{"compound": "CsCuF4", "space_group": "P4/mmm, #123", "method": "LDA", "energy of formation [eV/atom]": -2.09}
{"compound": "PbPo", "space_group": "F-43m, #216", "method": "PBEsol", "energy of formation [eV/atom]": 0.03}
{"compound": "Cl6GaW", "space_group": "F-43m, #216", "method": "PET-MAD-S 1.6 (machine-learned potential)", "volume [Å³/atom]": 27.8}
{"compound": "Cr5V3", "space_group": "P4/mmm, #123", "method": "PBEsol", "density of states within about 0.2 eV of the Fermi level [states/eV per atom]": 0.607}
{"compound": "Hf3Sc2In3", "space_group": "Immm", "method": "MACE-MPA-0 (machine-learned potential)", "remark": "without LO-TO splitting", "top optical phonon [cm-1]": 211}
{"compound": "H5InNa2", "space_group": "P4/mmm, #123", "method": "SCAN", "energy of formation [eV/atom]": 0.04}
{"compound": "Ag2Ta5W", "space_group": "P-4m2, #115", "method": "MACE-MPA-0 (machine-learned potential)", "bulk modulus [GPa]": 163}
{"compound": "Ga4C2SSe", "space_group": "I-4", "method": "PET-OMat-S+D3(BJ) (machine-learned potential)", "energy of formation [eV/atom]": -0.16}
{"compound": "ordered NbTe0.25S1.75", "space_group": "P3m1, #156", "method": "r2SCAN+D3(BJ)", "volume [Å³/atom]": 20.4}
{"compound": "CoNb3", "space_group": "P4/mmm, #123", "system": "cell parameters taken from Nb3Ru", "method": "r2SCAN", "net moment [μB/atom]": 0.30}
{"compound": "MoS3Se3TiZr", "space_group": "R3, #146", "method": "r2SCAN+D3(BJ)", "density of states within about 0.2 eV of the Fermi level [states/eV per atom]": 0.319, "spin polarisation near the Fermi level [%]": 92.11, "largest spin moment on one atom [μB]": 1.620}
{"compound": "AsNaTl", "space_group": "C2/m, #12", "method": "PET-MAD-S 1.6 (machine-learned potential)", "energy of formation [eV/atom]": -0.30}
{"compound": "NiPtSi2", "space_group": "Pm, #6", "system": "(001) plane strained biaxially by -0.8%", "method": "SevenNet-l3i5 (machine-learned potential)", "energy relative to the unstrained cell [meV/atom]": 0.998, "mean in-plane stress, positive in tension [GPa]": -1.450}
{"compound": "Bi2Cr2Ra", "space_group": "I4/mmm, #139", "system": "at 0.5 GPa", "method": "r2SCAN", "lattice constant a [Å]": 4.860, "lattice constant c [Å]": 12.66, "density [g/cm³]": 8.307, "mean distance to the nearest neighbour [Å]": 3.033, "shortest distance from Ra to its first shell of neighbours [Å]": 3.839, "longest distance from Ra to its first shell of neighbours [Å]": 3.990}
{"compound": "AgClCs2", "space_group": "Cmcm, #63", "method": "PBEsol", "shear modulus (Hill average) [GPa]": 5.59, "Young's modulus (Hill average) [GPa]": 14.23, "Poisson's ratio (Hill average)": 0.274, "longitudinal speed of sound in a polycrystal [km/s]": 2.115, "transverse speed of sound in a polycrystal [km/s]": 1.180, "elastic Debye temperature [K]": 112.2}
{"compound": "In6AlSb7", "space_group": "R3", "method": "SevenNet-0+D3(BJ) (machine-learned potential)", "lowest optical phonon at the zone centre (negative if imaginary) [cm⁻¹]": 41.21}
{"compound": "CoNi3Se4", "space_group": "P-43m, #215", "system": "(110) plane strained biaxially by -1%", "method": "MACE-MPA-0 (machine-learned potential)", "volume [Å³/atom]": 18.6}
{"compound": "FeCoPt2Ni2", "space_group": "P-6m2", "system": "at 4 GPa", "method": "PBEsol", "density of states within about 0.2 eV of the Fermi level [states/eV per atom]": 0.839, "spin polarisation near the Fermi level [%]": -64.62, "largest spin moment on one atom [μB]": 2.850}
{"compound": "AgS2Sb", "space_group": "Pnma, #62", "expt.": "AgS2Sb (miargyrite, monoclinic, Cc): band gap 1.72 eV (powder, diffuse reflectance spectroscopy)", "method": "HSE06", "computed smallest direct gap [eV]": 1.976, "hole mass (harmonic mean over directions) [m_e]": 1.383}
{"compound": "Ca2AgGe2", "space_group": "C2/m", "method": "r2SCAN", "computed band gap [eV]": 0.00}
{"compound": "C8H6S2", "space_group": "P21/c, #14", "method": "PBE0", "computed smallest direct gap [eV]": 4.186}
{"compound": "Cd3STe2", "space_group": "Imm2, #44", "method": "r2SCAN", "mean electron mass [m_e]": 0.10}
{"compound": "La4PSe3", "space_group": "I4/mmm, #139", "system": "(001) plane strained biaxially by +2.25%", "method": "PET-MAD-S 1.6 (machine-learned potential)", "volume [Å³/atom]": 29.3}
{"compound": "C14H24N2NiO15P4", "space_group": "C2/c, #15", "method": "HSE06", "computed band gap [eV]": 4.00}